Crystal; Space group; Case; Functional; Remark; Result; experiment
tetragonal SbTaO4; I-4m2, #119; -; GGA-PBEsol; doubtful; electron effective mass 0.53 m_e; -
wurtzite AlN; P63mc; +1% biaxial strain in the (0001) plane; r2SCAN+D4; -; "ΔE vs. the undeformed cell 3.105 meV atom⁻¹; half-trace of the in-plane stress tensor (compression negative) 4.741 GPa"; -
trigonal ReSSe; P-3m1, #164; -; r2SCAN+rVV10; -; D(E) averaged from about 0.2 eV below to about 0.2 eV above E_F 0.793 states/eV per atom; -
tetragonal CdSnO2; P4mm, #99; at a pressure of 2 GPa; rev-vdW-DF2; -; lowest zone-centre optic mode frequency (negative when imaginary) 112.1 cm^-1; -
Mo2SeTe3; P3m1; -1% uniaxial strain along [0001]; rVV10; -; "a 3.540 Å; c-axis length 13.81 Å; volumetric mass density 7.242 g cm⁻³; average nearest-neighbor distance 2.704 Å; distance from selenium to the closest atom in its first coordination shell 2.601 Å; longest Se bond length in the first coordination shell 2.601 Å"; -
Ir2ZnB2; I4/mmm; -; revPBE; -; lowest zone-centre optic mode frequency (negative when imaginary) 129.3 cm^-1; -
cubic VPtSi; F-43m, #216; in the unit cell of VRuSi; SCAN; -; magnetic moment 0.33 Bohr magnetons per atom; -
orthorhombic ZrSi2O6; C222, #21; under biaxial strain of +1.5% in the (001) plane; GGA-PBE; -; "longest O bond length in the first coordination shell 1.635 Å; strain component in the direction normal to (001) -1.946 %"; -
monoclinic CdMnSe2; Pm, #6; under biaxial strain of +3% in the (100) plane, other dimensions fixed; PBE0; -; calculated band gap 2.69 eV; -
Si6C4SnGe; P1; +1% biaxial strain in the (001) plane; LAK; -; D(E) averaged from about 0.4 eV below to about 0.4 eV above E_F 0.195 states/eV per atom; -
ZB gallium monoarsenide; -; uniaxially strained by +2% along [110]; GFN1-xTB (tight binding); -; "ΔE vs. the undeformed cell 2.189 meV atom⁻¹; uniaxial tensile stress (negative in compression) 1.446 GPa"; -
Mo4S5SeTe2; P3m1; -4.5% biaxial strain in the (0001) plane; rev-vdW-DF2; -; "a 3.126 Å; c-axis length 26.23 Å; volumetric mass density 6.570 g cm⁻³; average nearest-neighbor distance 2.455 Å; distance from molybdenum to the closest atom in its first coordination shell 2.383 Å; longest Mo bond length in the first coordination shell 2.708 Å"; -
LiNbO3-type nickel titanium trioxide; -; under biaxial strain of +1% in the (0001) plane; r²SCAN; -; strain component in the direction normal to (0001) -0.938 %; -
CsPbClI2; Pmmm; -; GGA-PBE; without LO-TO splitting; highest optical phonon frequency at Γ 97 cm^-1; -
orthorhombic SnSi2Ge3; Imm2, #44; under biaxial strain of +2.4% in the (001) plane; GGA-PBEsol; -; lowest zone-centre optic mode frequency (negative when imaginary) 66.35 cm^-1; -
trigonal TaBSi2; P3m1, #156; in the unit cell of TaBGe2; GGA-PBEsol; -; calculated band gap 0.00 eV; -
rutile hafnium(IV) oxide; P42/mnm, #136; uniaxially strained by +3.6% along [100]; GGA-PBEsol; doubtful; ε(0) 27.0; unstrained HfO2 (phase not stated): static permittivity 24
NiCuAl2; P4/mmm; -2% biaxial strain in the (001) plane; TPSS; -; "D(E) averaged from about 0.2 eV below to about 0.2 eV above E_F 0.220 states/eV per atom; ⟨v_F⟩ 8.959 10⁵ m/s"; -
rhombohedral IrNiSi4; R-3m, #166; in the unit cell of CoNiSi4; GGA-PBEsol; -; "average nearest-neighbor distance 2.278 Å; average distance from the Ir site to its 8 nearest neighbors 2.357 Å"; -
rhombohedral ZnTiCTe; R3m, #160; -; SevenNet-l3i5 (machine-learned potential); -; incompressibility 33 GPa; -
trigonal ordered Ge0.375Si0.625; P3m1, #156; under biaxial strain of -0.5% in the (0001) plane; GLLB-SC; -; calculated lowest direct band-gap energy E_dir 1.076 eV; -
cubic CuHf; Pm-3m, #221; -; PET-OMat-S (machine-learned potential); -; formation energy per atom -0.10 eV atom⁻¹; -
orthorhombic Ca2InGe; Fmmm, #69; -; PBE+D3; -; atomic volume 25.3 Å^3/atom; -
PbSiP2; R3m; at 2 GPa; HSE; -; calculated band gap 0.30 eV; -
tetragonal In2AlAs3; I-4m2, #119; uniaxially strained by -3% along [110]; LDA (VWN); -; calculated band gap 0.00 eV; -
orthorhombic MgInAlO4; Imma, #74; under biaxial strain of -2.25% in the (001) plane, other dimensions fixed; GGA-PBEsol; -; calculated lowest direct band-gap energy E_dir 2.931 eV; -
tetragonal Nb4N5; I4/m, #87; -; GGA-PBEsol; -; "volumetric mass density 7.398 g cm⁻³; average nearest-neighbor distance 2.100 Å; a 6.821 Å; c-axis length 4.261 Å; average distance from the Nb site to its 6 nearest neighbors 2.148 Å"; a = 6.873, c = 4.298 Å (diffraction)
hexagonal ordered W0.5Mo0.5AsI; P-6m2, #187; -; DFT-LDA; -; atomic volume 20.6 Å^3/atom; -
MAX-phase Ti2CGe; -; -; GGA-PBEsol; -; D(E) averaged from about 0.2 eV below to about 0.2 eV above E_F 0.408 states/eV per atom; -
orthorhombic NiCu2Al; Cmmm, #65; under biaxial strain of -1.5% in the (010) plane; PET-OMat-S (machine-learned potential); -; atomic volume 12.1 Å^3/atom; -
monoclinic SbGa2Al3N6; Cm, #8; -; MACE-MPA-0 (machine-learned potential); -; "isotropic shear modulus μ (Hill approximation) 73.85 GPa; E_Hill 189.1 GPa"; -
cubic SbRb3; Fm-3m, #225; in the unit cell of SbK3; GW (G0W0@PBE); -; calculated band gap 1.74 eV; unstrained SbRb3 (β, Fm-3m): band gap 1.0 eV